Formula & Symmetry & Case & Functional & Atomic volume [Å³ per atom] & experimental value \\
\hline
AlSb & R-3m & - & r²SCAN & 22.6 & AlSb (F-43m): volume 28.86 Å³/atom (diffraction) \\
cubic Cu-Ni-Al compound Cu$_{2}$NiAl & F-43m, no. 216 & - & WC & 11.7 & - \\
orthorhombic Pt$_{3}$GeSi & Cmcm, no. 63 & - & r²SCAN & 15.5 & - \\
trigonal ordered Sn$_{0.25}$Ge$_{0.75}$ & P3m1, no. 156 & - & GFN1-xTB (tight binding) & 26.3 & - \\
scheelite LaNbO$_{4}$ & - & 5 GPa & PBEsol & 13.2 & LaNbO4 (C2/c) at ambient pressure: volume 13.95 Å³/atom (diffraction) \\
W2MoO9 & Cmmm & +1% biaxial strain in the (001) plane & PET-MAD-S 1.6 (machine-learned potential) & 15.2 & - \\
monoclinic ordered Sc$_{0.75}$In$_{0.25}$N & C2/m, no. 12 & C2/m-type order, 42% pairs of dissimilar atoms & r²SCAN & 11.8 & - \\
orthorhombic Co-Pd-Ni compound Co$_{4}$Pd$_{3}$Ni & Amm2, no. 38 & -3% isotropic strain within the (001) plane & PBEsol & 11.8 & - \\
beta-TeO$_{3}$ & - & 5 GPa & PBE & 11.6 & TeO3 (R-3c) at ambient pressure: volume 11.27 Å³/atom (diffraction) \\
ilmenite-type LiNbO$_{3}$ & - & - & r²SCAN+D3(BJ) & 10.9 & volume 11.26 Å³/atom (diffraction) \\
tetragonal BaH$_{2}$GeO$_{4}$ & I-42d, no. 122 & 6 GPa & r²SCAN & 11.9 & - \\
cubic Cu$_{6}$AsPO$_{8}$ & P23, no. 195 & - & vdW-DF & 12.2 & - \\
trigonal Bi$_{3}$Te$_{2}$S & P-3m1, no. 164 & - & PET-OMat-S+D3(BJ) (machine-learned potential) & 31.5 & - \\
rhombohedral Sb$_{2}$SeTe$_{2}$ & R3m, no. 160 & under uniaxial strain of +1% in the [11-20] direction & PBE+D3(BJ) & 29.6 & unstrained Sb2SeTe2 (R-3m): volume 30.32 Å³/atom (302 K, diffraction) \\
TiO$_{2}$-II & - & +0.5% isotropic strain within the (010) plane & PBEsol & 10.2 & unstrained TiO2 (P42/mnm): volume 10.41 Å³/atom (diffraction) \\
ZnSnO2 & P4mm & - & LDA & 15.4 & - \\